DFT results

Crystal & Symmetry & observed & Functional & Incompressibility [GPa] \\
\hline
F13 Li7 Mg3 O3 Sr3 & P4/nmm, tetragonal & - & r2SCAN & 84 \\
Ir2 La1 Si2 & I4/mmm, tetragonal & - & r2SCAN & 156 \\
Mg4HfN4 & P-43m & - & r2SCAN & 140 \\
MgPt2Be2 & P42/mnm & - & PBEsol & 163 \\
Cd3Ga2Si2As2P2S4 & P2 & - & r2SCAN & 49 \\
Al4 Ca3 Mg2 P2 Si4 & C2/m, monoclinic & - & r2SCAN & 64 \\
CaGa2N2 & Pnnm & - & r2SCAN & 123 \\
As1 Ga1 Se1 Si1 & P-6m2, hexagonal & - & r²SCAN+D4 & 34 \\
H2 N6 Ti1 Zr6 & R3m, rhombohedral & - & r2SCAN & 238 \\
As1 Cu1 Li2 & P63/mmc, hexagonal & - & r2SCAN & 57 \\
Na1 S2 Th1 & R-3m, rhombohedral & - & r²SCAN+rVV10 & 54 \\
Li2CuNi7TiO11 & P1 & - & r2SCAN & 180 \\
Ge1 Po1 & R3m, rhombohedral & - & r²SCAN+rVV10 & 36 \\
cubic TaC & - & bulk modulus 344 GPa (room-temperature experiment of Brown et al. 1966) & r2SCAN & 341 \\
Be3 Co1 Se4 & P-43m, cubic & - & r2SCAN & 75 \\
C2 Lu1 W1 & R-3m, rhombohedral & - & r2SCAN & 257 \\
CuSn2Bi3 & Imm2 & - & r²SCAN+rVV10 & 45 \\
Cd1 Cu2 Ge1 S3 Se1 & Cm, monoclinic & - & r2SCAN & 74 \\
Ga2 Ge1 O5 & Pnma, orthorhombic & - & r2SCAN & 146 \\
Co1 Sb1 Se1 & P213, cubic & - & r2SCAN & 110 \\
Ag2 Mg1 Sb1 & I4/mmm, tetragonal & - & r2SCAN & 72 \\
Se4 Sn2 Zr1 & R-3m, rhombohedral & - & r²SCAN+rVV10 & 25 \\
IrTe2 & Pnma & IrTe2 (P-3m1): bulk modulus 126 GPa & r2SCAN & 82 \\
O8 Sr3 Ta2 & C2/c, monoclinic & - & r2SCAN & 95 \\